Calculations on GeSiO4 [P63] with revPBE+D3(BJ) yield a calculated E_gap of 4.37 eV.
With revPBE, we obtain for PdPtSe4 [P21/c] (+1.6% [001] uniaxial strain, lateral dimensions fixed) (remark: doubtful: the gap is so narrow that the bands may be crossed or inverted) a calculated E_gap of 0.06 eV.
With PBE0@PBE, we obtain for Zn2CdSeTe2 [Cm] (+2.4% (010) biaxial strain) a calculated E_gap of 1.87 eV.
With HSE06@PBE, we obtain for t-Se ((0001) plane strained biaxially by +1.6%, remaining dimensions unchanged) a calculated E_gap of 1.10 eV. Experimentally, unstrained Se (grey (trigonal), P3121) has a band gap of 1.8 eV.
Calculations on Ca2AsF [P-3m1] with GGA-PBEsol (remark: doubtful: the gap is so narrow that the bands may be crossed or inverted) yield a calculated E_gap of 0.03 eV.
Calculations on VGaCGe [P3m1] with GGA-PBE yield a calculated E_gap of 0.00 eV.
Calculations on CuAu-ordered InGaP2 [P-4m2] (+1.6% (001) biaxial strain) with HSE06@PBE yield a calculated E_gap of 1.67 eV. In experiments on unstrained InGaP2 (alloy, F-43m), the band gap is 1.9 eV (295 K).
Calculations on B1 MgSe with GW (G₀W₀@PBE) yield a calculated E_gap of 2.88 eV. Experimentally, MgSe (zincblende, F-43m) has a band gap of 4.0 eV.
With GGA-PBE, we obtain for FeTiO3 [R3m] a calculated E_gap of 0.18 eV.
Calculations on Zn4MgSeTe4 [Imm2] (under uniaxial strain of +2.4% in the [001] direction) with HSEsol yield a calculated E_gap of 1.88 eV.
With LDA, we obtain for layered NbLiO2 a calculated E_gap of 1.67 eV.
Calculations on a sheet of Sb6STe8 (+0.8% biaxial strain in its plane) with GGA-PBEsol yield a calculated E_gap of 0.47 eV.
Calculations on CuTe2Br [P21/c] (on the lattice of CuTe2I) with HSEsol yield a calculated E_gap of 1.43 eV. As measured, unstrained CuTe2Br (P21/c) has an optical gap of 1.2 eV (single crystal, 298 K, spectral reflectance).
With GGA-PBEsol, we obtain for Sn2ScSrSi2 [Amm2] ((001) plane strained biaxially by -1.5%, remaining dimensions unchanged) a calculated E_gap of 0.00 eV.
With HSE06@PBE, we obtain for RbCs3ClI3 [R-3m] (+2% (10-10) biaxial strain) a calculated E_gap of 4.64 eV.
With WC, we obtain for HfTi3Nb2N6 [P3m1] a calculated E_gap of 0.00 eV.
With LDA (VWN), we obtain for NbTaN [P3m1] (using the TaNbC cell parameters) a calculated E_gap of 0.00 eV.
Calculations on SnZnO2 [P4/nmm] with PBE0 (remark: doubtful: the step to a band edge, which was taken from another method's bands, may not hold here) yield a calculated E_gap of 1.82 eV.
Calculations on YLaO3 [P3m1] (-2.4% (11-20) biaxial strain) with GW (G₀W₀@PBE) yield a calculated E_gap of 5.41 eV.
With AM05, we obtain for ZrHf3O8 [I-42m] a calculated E_gap of 4.37 eV.
Calculations on Li3Al2 [R-3m] (+2% biaxial strain in the (0001) plane) with RPBE yield a calculated E_gap of 0.00 eV.
With LDA, we obtain for Ni2PdPtSi4 [Pm] a calculated E_gap of 0.00 eV.
With r2SCAN+SOC, we obtain for TiSi2O6 [C222] a calculated E_gap of 4.70 eV.
With rVV10, we obtain for SnVTe4 [P2/m] (using the VPtTe4 cell parameters) a calculated E_gap of 0.00 eV.